Computed values

r²SCAN predicts that LiAl3Ti2O9 [P3] has a mean atomic volume of 9.2 Å3/atom. VASP (PBE) predicts that the NV⁻ center in 3C-SiC with Ge at a back site under (−2, +2, −2)% strain has an axial zero-field splitting (ZFS) constant D of 1598 MHz and a rhombic ZFS parameter of 151 MHz. As measured, Li3TaO4 (C2/c) has a smallest direct gap of 4.85 eV (diffuse reflectance). GW (G0W0@r2SCAN) gives beta-Li3TaO4 [C2/c] (start: r²SCAN) a calculated E_gap of 7.20 eV. Experiment gives RbMgCl3 (P63/mmc) a volume of 25.54 Å³/atom (diffraction). r2SCAN+rVV10 predicts that RbMgCl3 [Pm-3m] has a mean atomic volume of 24.6 Å3/atom. r²SCAN gives NdCoSi3 [I4mm] a density of 5.88 g/cm^3, an energy above the convex hull of competing phases of -2 meV/atom and a DOS(EF) of 0.34 per eV per atom. When TiO2 (anatase, I41/amd) is measured, the electron mass is 1 m_e (single crystal) and the hole mass is 0.8 m_e. r2SCAN+rVV10 predicts that TiO2 [I-42d] has an electron DOS mass of 1.78 m0, an effective electron mass mn* in the direction of lowest mass of 1.17 m0, a m*e along the heaviest axis of 1.40 m0, a splitting between the lowest and next conduction bands at the conduction band minimum of 0.31 eV, a valence-band DOS effective mass of 8.07 m0 and a mh* along the lightest direction of 1.94 m0. r2SCAN+D4 predicts that WTeSe [P-3m1] has a net magnetic moment μ of 0.00 μB per atom. r2SCAN+rVV10 predicts that TlAlI4 [P2_1/m] has a density of 4.93 g/cm^3, an energy above the convex hull of competing phases of 42 meV/atom and an E_coh per atom of 2.73 eV per atom. r2SCAN+rVV10 predicts that InAs4O6I [P6/mmm] has a density of 4.78 g/cm^3, an energy above the convex hull of competing phases of 96 meV/atom and an E_coh per atom of 3.94 eV per atom. r2SCAN+rVV10 predicts that CsCaP [R-3m] has a mean atomic volume of 36.5 Å3/atom. PBE hop and exchange barriers with kinetic Monte Carlo predicts that Rh on Rh(100), at 490 K and 0.003 ML/s has a proportion of atoms entering the seed by place exchange of 0.0 %. HSE06+D3 gives Bi2Hg5Si4F36 [R-3] a ΔHf of -2.37 eV per atom. r²SCAN predicts that Tl2Pb5Bi2Te10 [R-3m] has a mean atomic volume of 34.9 Å3/atom. PET-MAD corrected by r2SCAN, by classical dynamics gives Y6WO12 [R-3] an activation energy of oxygen self-diffusion with 2% vacancies on the oxygen sublattice from molecular dynamics with a DFT-corrected interatomic potential of 1.27 eV. r²SCAN predicts that Ta2Be [I4/mcm] has a density of 13.92 g/cm^3, an energy above the convex hull of competing phases of -18 meV/atom, an E_coh per atom of 6.76 eV per atom and a DOS(EF) of 0.58 per eV per atom. r²SCAN gives SrCaO2 [R-3m] a self-trapped hole (STH) binding energy of 0.31 eV and a self-trapped hole (STH) level above Ev of 1.10 eV.